DFT (r2SCAN) predicts that trigonal MgZn2O3 (P-3m1, trigonal) (-0.8% isotropic strain within the (0001) plane) has a strain energy E_s of 1.409 meV atom⁻¹ and an avg. in-plane stress (+ = tension) of -2.925 GPa.
DFT (r2SCAN) predicts that tetragonal PbGe4S3Te2 (I4mm, tetragonal) has an average volume per atom of 25.2 A^3/atom.
DFT (r2SCAN) predicts that cubic NaAu3GeTe4 (P-43m, cubic) (remark: doubtful) has an electronic density of states near the Fermi level (within about 0.2 eV) of 0.959 states/eV per atom.
DFT (r2SCAN) predicts that wilkmanite (trinickel tetraselenide) (C2/m, monoclinic) has an average volume per atom of 16.6 A^3/atom. In experiments on it, the volume is 16.79 Å³/atom (diffraction).
PBEsol+D3(BJ) predicts that trigonal Ca2PbCl6 (P-31m, trigonal) has a hole effective mass m_h* harmonically averaged over directions of 0.917 m_0, a VRH shear modulus G of 10.76 GPa, a VRH-averaged elastic modulus E of 28.10 GPa, a C11 of 50.81 GPa and a C12 of 16.86 GPa.
MS0 predicts that trigonal ScTlTe2O8 (P-3m1, trigonal) (remark: doubtful: it includes the strain energy of another functional's geometry) has a ΔE_f of -1.50 eV per atom.
MS2 predicts that rhombohedral MnZrO3 (R3c, rhombohedral) (+1.5% isotropic strain within the (0001) plane) has a magnetic moment per atom of 0.00 μB/atom.
hybrid DFT (HSE06) gives ZrPd5In (P4/mmm) an average volume per atom of 17.3 A^3/atom.
PBEsol+DMFT gives monoclinic Ba3SrCu2O6 (C2, monoclinic) a calculated bandgap of 1.05 eV.
DFT-PBEsol predicts that rhombohedral Al7Sb5As2 (R3m, rhombohedral) ((0001)-plane biaxial strain: +2%, cell clamped out of plane) has a CBM effective mass of 0.14 m_0.
DFT-PBEsol predicts that tetragonal LuSbO4 (I4_1/amd, tetragonal) has a median ħω of optical transitions of 7.729 eV.
DFT-PBEsol gives orthorhombic Pt5Cu3 (Cmmm, orthorhombic) an average volume per atom of 13.8 A^3/atom.
r2SCAN+D3(BJ) gives triclinic C7H9NO2S (P1, triclinic) (-0.75% isotropic strain within the (100) plane) a calculated direct gap E_g,dir of 4.341 eV.
DFT-PBEsol gives monoclinic CoPt2Ni8 (C2/m, monoclinic) (-0.5% isotropic strain within the (010) plane) a magnetic moment per atom of 0.68 μB/atom.
DFT (r2SCAN) predicts that Ti3Ru (P4/mmm) has an average volume per atom of 15.8 A^3/atom.
DFT-PBEsol predicts that FeIn2SnO6 (R-3) (spins alternating (0001) planes) has an electronic density of states near the Fermi level (within about 0.4 eV) of 0.393 states/eV per atom, a largest local magnetic moment (spin contribution) of 3.547 μ_B and a ΔE relative to the FM-initialized calculation of -11.10 meV per Fe atom.